First-principles data

1. h-BN, uniaxial [11-20] strain of -0.8%: SCAN (remark: doubtful: the cell may not be fully relaxed) calculated Eg (direct) 4.058 eV; vs lab value: BN (hexagonal (layered), P63/mmc): smallest direct gap = 6.42 eV (film, 300 K, photocurrent excitation spectroscopy)
2. Hf2VRu in P4/mmm: GGA-PBEsol ΔHf -0.3 eV/atom
3. Sc3Si6N11 in P4bm: GGA-PBEsol cell volume per atom 11 Å^3/atom
4. LaCrSb3 in Pbcm: LDA electronic density of states near the Fermi level (within about 0.4 eV) 0.589 states/eV per atom, spin polarization near the Fermi level 16.98 %, maximum local spin moment 2.276 Bohr magnetons; vs lab value: ordered moment = 1.91 μB (single crystal, for Cr, 10 K, neutron diffraction)
5. SnSSe, 2D form, ε = +2.4% along the shortest lattice translation, zero transverse strain: r²SCAN (remark: doubtful) electron affinity χ 5.5 eV
6. MnFePt6 in P4/mmm, uniaxially strained by +1.5% along [110], zero transverse strain: GGA-PBEsol electronic density of states near the Fermi level (within about 0.2 eV) 0.830 states/eV per atom, spin polarization near the Fermi level -5.12 %, maximum local spin moment 3.743 Bohr magnetons, E_strain 3.798 meV per atom, uniaxial stress σ (positive in tension) 5.666 GPa
7. MgLaLuSe4 in I4mm: MACE-MPA-0 (machine-learned potential) frequency of the lowest Γ-point optical mode (negative values denote imaginary frequencies) -77.66 cm-1
8. Na3AgS2 in Ibam, (001) biaxial strain, ε = -0.5%: GGA-PBEsol static dielectric constant ε0 7
9. Ni2OS in P-6m2, pressurized to 10 GPa: GGA-PBEsol lattice constant a 3.050 Å, lattice parameter c 5.006 Å, theoretical density 6.813 g/cm³, average nearest-neighbor distance 2.150 Å, mean Ni-site bond distance (CN = 6) 2.161 Å
10. Ga2Al3P4As in R3m: GFN1-xTB (tight binding) Hill-averaged shear modulus GH 36.74 GPa, Hill-averaged Young's modulus 93.30 GPa, elastic tensor component C11 124.4 GPa, elastic tensor component C12 44.01 GPa, elastic tensor component C13 34.98 GPa, elastic tensor component C33 131.2 GPa
11. PbZrO3 in Pm-3m, at 5 GPa: rev-vdW-DF2 cell volume per atom 14 Å^3/atom; vs lab value: PbZrO3 (Pbam) at ambient pressure: volume = 14.25 Å³/atom (300 K, diffraction)
12. B2 CuZn: r²SCAN (remark: without LO-TO splitting) top zone-centre optical mode 208 cm-1
13. FePtNi in P3m1, (0001) biaxial strain, ε = -1%: GGA-PBEsol electronic density of states near the Fermi level (within about 0.2 eV) 0.847 states/eV per atom, Fermi-surface average of vF 4.134 10⁵ m/s, spin polarization near the Fermi level -57.35 %, maximum local spin moment 2.820 Bohr magnetons
14. AlB2N2P in Cm, uniaxial [001] strain of -1.5%: GW (G0W0@PBE) calculated Eg (direct) 2.894 eV
15. Sc2InGa3N6 in Pm, (010) biaxial strain, ε = -1.5%: PET-OMat-S (machine-learned potential) E_strain 6.343 meV per atom, mean in-plane normal stress in the tension-positive convention -6.299 GPa
16. bütschliite K2CaC2O6, biaxially strained by +3% in the (0001) plane, cell otherwise fixed: PBEsol+D3 orientationally averaged effective hole mass (harmonic average) 2.442 m₀
17. EuRhPdAl9 in P-6m2: SevenNet-l3i5 (machine-learned potential) (remark: without LO-TO splitting) top zone-centre optical mode 452 cm-1
18. InBSi in P63/mmc: PET-OMAD-S (machine-learned potential) (remark: without LO-TO splitting) top zone-centre optical mode 783 cm-1
19. ZrSnSe4, 2D form, +2.4% in-plane uniaxial strain perpendicular to the shortest lattice vector, other dimensions fixed: GGA-PBE work function φ 5.9 eV
20. CdI2-type SnSe2, (0001) biaxial strain, ε = +2.4%: PET-OMAD-S+D3(BJ) (machine-learned potential) (remark: doubtful: it relaxed to a cell whose proportions differ from the given one's by over 8%) frequency of the lowest Γ-point optical mode (negative values denote imaginary frequencies) 145.9 cm-1
21. In2GaAlN4 in P21, +1.5% shear, axes [100] and [010]: GGA-PBEsol (remark: without LO-TO splitting) top zone-centre optical mode 696 cm-1
22. InScO3 in P63/mmc: r²SCAN calculated Eg (direct) 3.015 eV
23. tetragonal WSi2: GGA-PBE cell volume per atom 14 Å^3/atom; vs lab value: volume = 13.48 Å³/atom (diffraction)
24. LuNiGa in Pnma: GGA-PBE lattice constant a 6.674 Å, cell length b 4.221 Å, lattice parameter c 7.298 Å